Calculated properties

| crystal | space group | case | functional | remark | result | observed |
|---|---|---|---|---|---|---|
| GeSi3O8 | Cmmm | neutral O vacancy (site 3 of 3), 24-atom cell | DFT (r2SCAN) | - | calculated max. energy gap near E_F 3.386 eV; calculated gap between the highest occupied and lowest unoccupied levels 3.386 eV | - |
| Cu2InGaO4 | P-3m1 | - | hybrid DFT (HSE06) | - | calculated max. energy gap near E_F 1.786 eV; calculated gap between the highest occupied and lowest unoccupied levels 1.786 eV | - |
| ordered Mg0.75Zn0.25O | C2/m | - | HSE06@PBE | - | calculated max. energy gap near E_F 5.209 eV; calculated gap between the highest occupied and lowest unoccupied levels 5.209 eV | - |
| C | Fd-3m | substitutional N atom, 1 out of 54 | DFT-LDA | - | calculated max. energy gap near E_F 3.256 eV; calculated gap between the highest occupied and lowest unoccupied levels 0.000 eV | undoped C (diamond, Fd-3m): band gap 5.4 eV (0 K) |
| ordered Mg0.5Hg0.5S | R3m | Mg-site Ga, 1 out of 7 | PBE+D3(BJ) | - | calculated max. energy gap near E_F 0.665 eV; calculated gap between the highest occupied and lowest unoccupied levels 0.000 eV | - |
| BaLaGaO4 | I4mm | - | PBE0@PBE | - | calculated max. energy gap near E_F 5.614 eV; calculated gap between the highest occupied and lowest unoccupied levels 5.614 eV | - |
| ordered In0.5Ga0.5S0.75Se0.25 | P3m1 | - | hybrid DFT (HSE06) | - | calculated max. energy gap near E_F 1.668 eV; calculated gap between the highest occupied and lowest unoccupied levels 1.668 eV | - |
| ordered Si0.5Ge0.5 | Imm2 | -1.2% biaxial strain in the (110) plane | HSE06@PBE | doubtful: the k-points may have missed a band edge, or a crossing of bands | calculated max. energy gap near E_F 1.009 eV; calculated gap between the highest occupied and lowest unoccupied levels 1.009 eV | Si0.5Ge0.5 (alloy, amorphous): optical gap 1.43 eV (film, hydrogenated a-Si,Ge:H, about 50 at.% Ge, magnetron sputtered, Tauc plot) |
| Ga2AlP2As | P3m1 | Ga-site Si (next to 1 As and 3 P), 1 out of 8 | DFT-LDA | - | calculated max. energy gap near E_F 0.971 eV; calculated gap between the highest occupied and lowest unoccupied levels 0.000 eV | - |
| MgTa2O6 | Pmn21 | O-site P (site 4 of 4), 1 out of 24 | HSE06@PBE | - | calculated max. energy gap near E_F 1.984 eV; calculated gap between the highest occupied and lowest unoccupied levels 1.414 eV; total spin magnetic moment of the cell 1 Bohr magnetons; maximum spin magnetic moment on a single atom 0.231 Bohr magnetons | MgTa2O6 (P42/mnm): optical gap 4.28 eV (at an unstated temperature, from the absorption edge in transmission, on a single crystal) |
| ordered MoS0.5Se1.5 | P3m1 | Se-site Sb (site 2 of 3), 1 out of 12 | hybrid DFT (HSE06) | - | calculated max. energy gap near E_F 0.628 eV; calculated gap between the highest occupied and lowest unoccupied levels 0.000 eV | - |
| Sc2O2S | P63/mmc | - | B3LYP | - | calculated max. energy gap near E_F 3.587 eV; calculated gap between the highest occupied and lowest unoccupied levels 3.587 eV | - |